MACE-MPA-0+D3(BJ) (machine-learned potential) run on Hf2ZrS4Se2 in P3m1, #156 finished: C44 = 8.25 GPa, Poisson's ratio νH in the Hill approximation = 0.247
PET-MAD-S 1.6 (machine-learned potential) run on In3Al3As2Sb4 in P3m1 finished: lowest optical phonon frequency at Γ (imaginary shown as negative) = 25.98 cm⁻¹
PET-OMat-S (machine-learned potential) run on InNiSn in P4_2/mmc, #131 finished: heat of formation = 0.0 eV atom⁻¹
bond-order (force field) run on wurtzite CdSe in P63mc, -2.25% uniaxial strain along [11-20] finished: atomic volume = 27 A^3/atom [experimental value: unstrained CdSe (P63mc): volume = 28.05 Å³/atom (diffraction)]
OFR2 run on Pt3Ag2Cu in P-3m1, #164 finished: near-Fermi-level density of states (DOS, window half-width ≈ 0.2 eV) = 0.424 states/eV per atom
DFT-r2SCAN run on ordered Cd0.75Hg0.25Se in R3m, #160 finished: lowest optical phonon frequency at Γ (imaginary shown as negative) = 20.47 cm⁻¹
DFT-PBEsol run on ZrNbC2 in R-3m, #166 finished: heat of formation = -0.8 eV atom⁻¹
vdW-DF2 run on Sr2NH in P-3m1, #164, at the lattice parameters of Ba2NH (remark: without LO-TO splitting) finished: maximum zone-center phonon frequency (no LO-TO splitting) = 526 cm⁻¹
MS2 run on ordered PbGeS1.5Se0.5 in R-3m, #166 (remark: doubtful: it includes the strain energy of another functional's geometry) finished: heat of formation = -0.3 eV atom⁻¹
MACE-MPA-0 (machine-learned potential) run on YNiGe in P4/nmm finished: C44 = 48.35 GPa, Poisson's ratio νH in the Hill approximation = 0.284, isotropic aggregate VP = 4.866 km/s, transverse acoustic velocity vT in polycrystalline form = 2.671 km/s, elastic Debye temperature θD = 334.5 K
DFT-PBEsol run on SrZn2F6 in P-31m, #162, uniaxial strain ∥ [1-100]: -2% finished: lowest optical phonon frequency at Γ (imaginary shown as negative) = 94.77 cm⁻¹, ε∞ (isotropic average) = 2.321, n∞ (orientational average) = 1.524
MS0 run on HfSn2C3 in P3m1, #156 finished: hole effective mass (harmonic mean over directions) = 0.472 m_e
PBEsol+SOC run on trigonal BaSi2 in P-3m1, at 2 GPa (remark: doubtful) finished: mean carrier speed at the Fermi energy = 5.675 10⁵ m/s
DD-r²SCANH run on KAlSeTe in I2_12_12_1, #24, at the lattice parameters of AgAlSeTe finished: calculated minimum direct energy gap = 3.768 eV
PET-OMAD-S (machine-learned potential) run on ordered BeS0.5Se0.5 in I-42d, #122 finished: C44 = 71.93 GPa, Poisson's ratio νH in the Hill approximation = 0.223, isotropic aggregate VP = 6.789 km/s, transverse acoustic velocity vT in polycrystalline form = 4.052 km/s, elastic Debye temperature θD = 535.9 K
revTPSS run on ScIn2AlO6 in C2/m, #12 finished: calculated minimum direct energy gap = 1.704 eV